Simulation summary

We ran DFT (PBEsol) on cubic diamond (C) and found that its lattice constant a is 3.554 Å. In experiments on it, a = 3.57 Å (cubic, 298 K).
We ran DFT (PBE) on a gallium-for-zinc substitution in orthorhombic BeO2Zn (No. 31) (doped with 12.5% gallium, biaxially strained by -2% in the ordered crystal's own (001) plane) and found that its lattice constant a is 2.878 Å, its b is 5.294 Å, its length of lattice vector c is 4.841 Å, its ⟨d_NN⟩ (dopant site, 4-fold coordination) is 1.898 Å and its volume change per atom is 0.801 %.
We ran DFT (PBE) on orthorhombic O4RuW (No. 65) and found that its lattice constant a is 6.811 Å, its b is 6.902 Å, its length of lattice vector c is 2.825 Å, its ρ is 8.725 g/cm^3, its mean distance to the closest neighbouring atom is 1.973 Å and its minimum nearest-neighbour distance is 1.933 Å.
We ran DFT (LDA) on tetragonal CN3Nb2Ti2 (No. 139) and found that its lattice constant a is 4.306 Å and its length of lattice vector c is 8.566 Å.
When hexagonal B4NbTi (No. 191) is calculated with DFT (PBEsol), the lattice constant a is 3.059 Å and the length of lattice vector c is 6.461 Å.
We ran DFT (r2SCAN) on a 2D sheet of MoS2Te2W and found that its lattice constant a is 3.367 Å, its mean distance to the closest neighbouring atom is 2.518 Å, its thickness excluding van der Waals radii is 3.361 Å, its mean separation ⟨d⟩ between tungsten and its 6 closest neighbors is 2.571 Å and its mean separation ⟨d⟩ between molybdenum and its 6 closest neighbors is 2.574 Å.
When monoclinic CdHg2Te3 (No. 5) is calculated with DFT (PBEsol), the lattice constant a is 7.795 Å, the b is 4.537 Å, the length of lattice vector c is 10.22 Å, the ρ is 8.245 g/cm^3, the mean distance to the closest neighbouring atom is 2.744 Å and the mean separation ⟨d⟩ between cadmium and its 4 closest neighbors is 2.854 Å.
When BiSbTe3 (R3m) is calculated with r²SCAN+D3(BJ), the lattice constant a is 4.337 Å, the length of lattice vector c is 31.13 Å, the ρ is 7.010 g/cm^3, the mean distance to the closest neighbouring atom is 3.059 Å and the mean interlayer distance is 10.38 Å.
We ran DFT (PBEsol) on rhombohedral Co3GeNiSi3 (No. 146) and found that its lattice constant a is 6.271 Å and its length of lattice vector c is 7.755 Å.
When an indium-for-silicon substitution (site 2 of 2) in trigonal Ge3Si2Sn (No. 156) (1/8 substitution) is calculated with DFT (PBE), the lattice constant a is 4.117 Å, the length of lattice vector c is 10.21 Å, the ⟨d_NN⟩ (dopant site, 4-fold coordination) is 2.609 Å and the volume change per atom is 2.064 %.
When rutile F2Mg (No. 136) (at a (001) biaxial strain of -2.4%) is calculated with DFT (PBEsol), the lattice constant a is 4.514 Å and the length of lattice vector c is 3.106 Å. Experiment gives unstrained F2Mg (tetragonal, P42/mnm) a = 4.621 Å.
When Ge substituting for Al (site 5 of 8) in Al4P3As (Pm) (4.17% Ge) is calculated with DFT (PBEsol), the lattice constant a is 9.549 Å, the b is 3.923 Å, the length of lattice vector c is 9.559 Å, the ⟨d_NN⟩ (dopant site, 4-fold coordination) is 2.418 Å and the volume change per atom is -0.061 %.
When a sodium-for-calcium substitution in tetragonal CaLi2 (No. 141) (1/8 substitution) is calculated with DFT (PBEsol), the lattice constant a is 6.117 Å, the length of lattice vector c is 8.658 Å, the ⟨d_NN⟩ (dopant site, 16-fold coordination) is 3.628 Å and the volume change per atom is -0.807 %.
We ran r²SCAN+D3(BJ) on 4H-NbSe2 and found that its lattice constant a is 3.458 Å, its length of lattice vector c is 25.24 Å, its ρ is 6.374 g/cm^3, its mean distance to the closest neighbouring atom is 2.596 Å and its mean interlayer distance is 6.310 Å. Experiment gives it a = 3.48, c = 25.45 Å (diffraction) and a density of 6.28 g/cm³ (layered hexagonal).
When romarchite (OSn) is calculated with r²SCAN+D3(BJ), the lattice constant a is 3.800 Å and the length of lattice vector c is 4.769 Å. In the lab, OSn (P4/nmm) shows a = 3.79, c = 4.83 Å (romarchite).
When a niobium-for-molybdenum substitution in tetragonal GeMoSi (No. 107) (1/9 substitution) is calculated with DFT (PBEsol), the lattice constant a is 3.252 Å, the length of lattice vector c is 8.050 Å, the ⟨d_NN⟩ (dopant site, 10-fold coordination) is 2.674 Å and the volume change per atom is 0.878 %.
When monoclinic Ga2S2Se (No. 9) is calculated with DFT (PBEsol), the lattice constant a is 11.30 Å, the b is 6.557 Å and the length of lattice vector c is 7.046 Å.
When a tantalum-for-zirconium substitution in hexagonal C2SiZr (No. 186) (1/8 substitution) is calculated with DFT (PBEsol), the lattice constant a is 3.336 Å, the length of lattice vector c is 10.83 Å, the ⟨d_NN⟩ (dopant site, 4-fold coordination) is 2.043 Å and the volume change per atom is -1.013 %.
We ran rVV10 on a phosphorus-for-selenium substitution in rhombohedral GeSb2SeTe3 (No. 160) (biaxially strained by -1.5% in the ordered crystal's own (0001) plane, 1 out of 4) and found that its lattice constant a is 4.225 Å, its length of lattice vector c is 41.61 Å, its ⟨d_NN⟩ (dopant site, 3-fold coordination) is 2.712 Å and its volume change per atom is -0.842 %.
When Hf substituting for Ta in YTaO4 (C2/m) (25% Hf) is calculated with DFT (PBE), the lattice constant a is 13.63 Å, the b is 4.036 Å, the length of lattice vector c is 7.167 Å, the ⟨d_NN⟩ (dopant site, 6-fold coordination) is 2.089 Å and the volume change per atom is 1.476 %.
When tetragonal CaFe2P2 (No. 139) is calculated with DFT (PBE), the lattice constant a is 3.829 Å, the length of lattice vector c is 9.925 Å, the ρ is 4.877 g/cm^3, the mean distance to the closest neighbouring atom is 2.370 Å and the minimum nearest-neighbour distance is 2.201 Å. Measurements on it find a = 3.855, c = 9.985 Å.
We ran DFT (PBEsol) on Mn substituting for Fe (next to 4 Co and 4 Ni) in Fe5Co4Ni (Cmmm) (20% Mn) and found that its lattice constant a is 3.958 Å, its b is 19.88 Å, its length of lattice vector c is 2.819 Å, its ⟨d_NN⟩ (dopant site, 8-fold coordination) is 2.446 Å and its volume change per atom is 1.100 %.
We ran DFT (PBE) on a gallium-for-tin substitution in rhombohedral GeSi2Sn (No. 160) (1/7 substitution) and found that its lattice constant a is 4.067 Å, its length of lattice vector c is 20.38 Å, its ⟨d_NN⟩ (dopant site, 4-fold coordination) is 2.440 Å and its volume change per atom is -1.980 %.
When monoclinic F8Ge3 (No. 14) is calculated with r²SCAN+rVV10, the lattice constant a is 4.824 Å, the b is 5.026 Å, the length of lattice vector c is 12.55 Å and the lattice parameter β (conventional cell) is 111.7 degrees. Experiment gives it a = 4.979 Å (single crystal, 100 K, single-crystal X-ray diffraction, on the paper's own axes).